KScS2 (R-3m): theory against experiment

Volume: calculated: SOGGA 22.13 Å³/atom; PBE 23.29 Å³/atom; PET-OMAD-S+D3(BJ) (machine-learned potential) 21.29 Å³/atom; r2SCAN0 22.9 Å³/atom; PBEsol 22.26 Å³/atom; r2SCAN+rVV10 22.68 Å³/atom; MS-PBEl 23.85 Å³/atom; LDA 21.36 Å³/atom; SevenNet-0+D3(BJ) (machine-learned potential) 22.47 Å³/atom; PET-MAD-S 1.6+D3(BJ) (machine-learned potential) 22.51 Å³/atom; MS1 23.5 Å³/atom; PET-OMAD-S (machine-learned potential) 22.24 Å³/atom; r2SCAN 23 Å³/atom; HSE06 23.01 Å³/atom | measured: 22.76 Å³/atom (292 K, diffraction)
Lattice constant a: calculated: HSE06 3.824 Å; r2SCAN 3.827 Å | measured: 3.811 Å (single crystal, single-crystal X-ray diffraction)
Lattice constant c: calculated: HSE06 21.8 Å; r2SCAN 21.77 Å | measured: 21.719 Å (single crystal, single-crystal X-ray diffraction)